First-principles data

When Mo2WCo5Ni4 in Pmm2 is calculated with v2-sregTM, the near-Fermi-level density of states (DOS, window half-width ≈ 0.4 eV) is 1.137 states/eV per atom.
When BaSrIrO4 in Cmcm is calculated with vdW-DF-C09 (remark: doubtful: the cells may be in different spin or electronic states, so their differences needn't come from the stated change), the near-Fermi-level density of states (DOS, window half-width ≈ 0.4 eV) is 0.474 states/eV per atom.
We ran WC on Ag3SbO4 in C2/c and found that its near-Fermi-level density of states (DOS, window half-width ≈ 0.4 eV) is 0.284 states/eV per atom.
When Fe4Co8Ga3Si in Pm-3m is calculated with DFT-PBEsol, the near-Fermi-level density of states (DOS, window half-width ≈ 0.4 eV) is 0.660 states/eV per atom, the spin polarization around the Fermi energy is -34.03 % and the highest spin magnetic moment among all atomic sites is 2.777 μ_B.
When HfTaNb2Ni4Si8 in I4mm (treated as non-magnetic) is calculated with DFT-PBEsol, the near-Fermi-level density of states (DOS, window half-width ≈ 0.4 eV) is 0.583 states/eV per atom and the E − E(FM start) is 0.12 meV per Ni atom.
When MgTi2O4 in Cmcm (+3% biaxial strain in the (001) plane) is calculated with MS-B86bl, the near-Fermi-level density of states (DOS, window half-width ≈ 0.4 eV) is 0.456 states/eV per atom.
We ran DFT-r2SCAN on hexagonal Mn5Ge3 in P63/mcm (-1.2% biaxial strain in the (0001) plane) and found that its near-Fermi-level density of states (DOS, window half-width ≈ 0.4 eV) is 0.413 states/eV per atom, its spin polarization around the Fermi energy is -24.26 % and its highest spin magnetic moment among all atomic sites is 3.358 μ_B. In experiments on unstrained Mn5Ge3 (hexagonal D8_8 Mn5Si3-type, P63/mcm), the ordered moment is 2.6 μB (for Mn, magnetometry).
When In4Al2NSb5 in Pm is calculated with DFT-HSE06, the near-Fermi-level density of states (DOS, window half-width ≈ 0.4 eV) is 0.101 states/eV per atom.
We ran HISS on CoPt2Ni8 in C2/m (under biaxial strain of -1% in the (010) plane) and found that its near-Fermi-level density of states (DOS, window half-width ≈ 0.4 eV) is 0.265 states/eV per atom, its spin polarization around the Fermi energy is -22.29 % and its highest spin magnetic moment among all atomic sites is 1.973 μ_B.
We ran AM05 on TiMnCo4Sn2 in P4/nmm and found that its near-Fermi-level density of states (DOS, window half-width ≈ 0.4 eV) is 0.562 states/eV per atom, its spin polarization around the Fermi energy is 13.41 % and its highest spin magnetic moment among all atomic sites is 3.256 μ_B.
We ran DFT-PBEsol on Cr2MoVN4 in P-6m2 (P-6m2 ordered phase, 9% dissimilar pairs) and found that its near-Fermi-level density of states (DOS, window half-width ≈ 0.4 eV) is 0.561 states/eV per atom and its total energy minus that of the P-6m2 configuration in which 18% of pairs are unlike is 18.47 meV per atom.
When VW3Se6Te2 in P-6m2 is calculated with r²SCAN+D3(BJ)+SOC (remark: doubtful: the average over energy may be far from the value at the Fermi level itself, and can even change the other way), the near-Fermi-level density of states (DOS, window half-width ≈ 0.4 eV) is 0.128 states/eV per atom.
When Ta2MnAu9 in P4/mmm is calculated with LDA (VWN), the near-Fermi-level density of states (DOS, window half-width ≈ 0.4 eV) is 1.144 states/eV per atom, the spin polarization around the Fermi energy is -16.93 % and the highest spin magnetic moment among all atomic sites is 4.121 μ_B.
We ran DFT-r2SCAN on TaMoCo4 in P-3m1 (remark: doubtful: two programs disagree under PBEsol) and found that its near-Fermi-level density of states (DOS, window half-width ≈ 0.4 eV) is 1.140 states/eV per atom and its highest spin magnetic moment among all atomic sites is 1.857 μ_B.
When Sc4CSeS2 in P-1 is calculated with DFT-PBEsol, the near-Fermi-level density of states (DOS, window half-width ≈ 0.4 eV) is 0.322 states/eV per atom.
When VWB4 in Pmma is calculated with DFT-PBEsol, the near-Fermi-level density of states (DOS, window half-width ≈ 0.4 eV) is 0.449 states/eV per atom, the modulus of rigidity (Hill average) is 191.4 GPa, the Young's modulus (Voigt–Reuss–Hill average) is 478.9 GPa, the ν_H is 0.251, the longitudinal acoustic velocity (polycrystalline average) is 7.836 km/s and the isotropic aggregate V_S is 4.519 km/s.
We ran DFT-r2SCAN on MgMnSe2 in P4/mmm (at a pressure of 10 GPa) (remark: not the ground state) and found that its near-Fermi-level density of states (DOS, window half-width ≈ 0.4 eV) is 0.094 states/eV per atom, its spin polarization around the Fermi energy is -2.12 %, its highest spin magnetic moment among all atomic sites is 4.505 μ_B and its orbital magnetic moment μ_L of the most magnetic species is 0.007 μ_B.
We ran DFT-PBEsol on Al2W2O7 in C2/m (at a pressure of 5 GPa) and found that its near-Fermi-level density of states (DOS, window half-width ≈ 0.4 eV) is 0.153 states/eV per atom.
We ran DFT-PBEsol on Ti2NbMo5 in P4/mmm and found that its near-Fermi-level density of states (DOS, window half-width ≈ 0.4 eV) is 0.944 states/eV per atom and its energy relative to the ordered I4/mmm structure is -2.526 meV per atom.
When Lu9Al3O2 in P-3m1 is calculated with DFT-PBEsol, the near-Fermi-level density of states (DOS, window half-width ≈ 0.4 eV) is 0.701 states/eV per atom.
When Zr3S2Se2Te2 in P3m1 (P3m1 order with 16% unlike pairs) is calculated with mBEEF, the near-Fermi-level density of states (DOS, window half-width ≈ 0.4 eV) is 0.458 states/eV per atom.
When Ba3RuSb2O6 in P-3m1 is calculated with WC, the near-Fermi-level density of states (DOS, window half-width ≈ 0.4 eV) is 0.380 states/eV per atom.
We ran DFT-HSE06 on TiCoPtZn in I-4m2 and found that its near-Fermi-level density of states (DOS, window half-width ≈ 0.4 eV) is 0.266 states/eV per atom and its highest spin magnetic moment among all atomic sites is 1.780 μ_B.
When CrRu2MgZn in Pmmn is calculated with DFT-PBEsol, the near-Fermi-level density of states (DOS, window half-width ≈ 0.4 eV) is 0.782 states/eV per atom.
We ran DFT-HSE06 on ordered WMo2Al0.5Ga0.5 in P-1 (Pmmm atomic arrangement) and found that its near-Fermi-level density of states (DOS, window half-width ≈ 0.4 eV) is 0.362 states/eV per atom.
We ran N12 on Li2GaMnSe4 in P2/m (spins alternating (010) planes) and found that its near-Fermi-level density of states (DOS, window half-width ≈ 0.4 eV) is 0.446 states/eV per atom and its highest spin magnetic moment among all atomic sites is 3.052 μ_B.
When ordered Ta0.8Nb0.2Se2 in Cm is calculated with DFT-r2SCAN, the near-Fermi-level density of states (DOS, window half-width ≈ 0.4 eV) is 0.572 states/eV per atom.
We ran DFT (LDA) on V2CrIr9 in P4/mmm and found that its near-Fermi-level density of states (DOS, window half-width ≈ 0.4 eV) is 0.750 states/eV per atom, its spin polarization around the Fermi energy is 24.51 % and its highest spin magnetic moment among all atomic sites is 1.666 μ_B.
When AlGa5N5As in P3m1 (at 3 GPa) is calculated with rev-vdW-DF2, the near-Fermi-level density of states (DOS, window half-width ≈ 0.4 eV) is 0.142 states/eV per atom.
We ran MGGAC on PdCo2Ni2Si10 in R3m (at 3 GPa) and found that its near-Fermi-level density of states (DOS, window half-width ≈ 0.4 eV) is 0.185 states/eV per atom.
When Ge3Sn8C in P3m1 (-1.5% biaxial strain in the (0001) plane) is calculated with DFT-r2SCAN, the near-Fermi-level density of states (DOS, window half-width ≈ 0.4 eV) is 0.150 states/eV per atom, the ΔE vs. the undeformed cell is 4.748 meV per atom and the average in-plane stress (tensile positive) is -1.688 GPa.
When NbMo3Se7Te in P3m1 is calculated with OFR2, the near-Fermi-level density of states (DOS, window half-width ≈ 0.4 eV) is 0.264 states/eV per atom.